First-principles data

1. InGa₅Sb₆ in R3: PBEsol+D3 (remark: doubtful: it includes the strain energy of another functional's geometry) formation energy from the elements -0.1 eV atom⁻¹
2. Al3PAsSb in P3m1: GGA-PBEsol formation energy from the elements -0.3 eV atom⁻¹
3. InCoVF6 in P42nm: PBE+U unit-cell edge length a 5.030 Å, c-axis lattice parameter 10.12 Å
4. Ca₂Zr₂Se₃Te₃ in Amm2: GGA-PBE density of electronic states g(E) within roughly 0.2 eV on either side of the Fermi level 0.215 states/eV per atom
5. AuAg in P6₃/mmc: vdW-DF theoretical E_g 0.0 eV
6. L12 Fe₃Ge: r²SCAN density of electronic states g(E) within roughly 0.2 eV on either side of the Fermi level 0.482 states/eV per atom, average band velocity magnitude at E_F 4.695 10⁵ m/s, spin polarisation in the vicinity of the Fermi level 6.68 %, largest single-site spin moment (m_max) 2.590 μ_B [measured: ordered moment 2.2 μB (for Fe, magnetization and Mossbauer spectroscopy)]
7. RbAlSiO₄ in P6₃, +1.5% uniaxial strain along [11-20]: GGA-PBE strain energy per atom 0.877 meV atom⁻¹, uniaxial stress (tension positive) 1.373 GPa
8. MnMoB₂ in I4̄m2, on the lattice of WMoB2: r²SCAN magnetic moment per atom 0.6 Bohr magnetons per atom